We ran PBEsol on BAsS₄ (I4̄) and found that its mean atomic volume is 20 Å³/atom. When CaIr₂Si₂ (I4/mmm) is calculated with r²SCAN+rVV10, the mean atomic volume is 17 Å³/atom. When Be₂W₂BN₅ (R3m) is calculated with r2SCAN, the mean atomic volume is 8 Å³/atom. When LaScZn2 (P4/mmm) is calculated with r2SCAN, the mean atomic volume is 22 Å³/atom. We ran r²SCAN+rVV10 on wurtzite ZnPo and found that its mean atomic volume is 31 Å³/atom. As measured, ZnPo (F-43m) has a volume of 31.39 Å³/atom (diffraction). We ran r²SCAN+rVV10 on Pb₂SnCl₆ (P2₁/c) and found that its mean atomic volume is 26 Å³/atom. We ran r2SCAN on YbPtGa2 (Cmcm) and found that its mean atomic volume is 18 Å³/atom. When AuSiAs (P2₁3) is calculated with PBE, the mean atomic volume is 19 Å³/atom.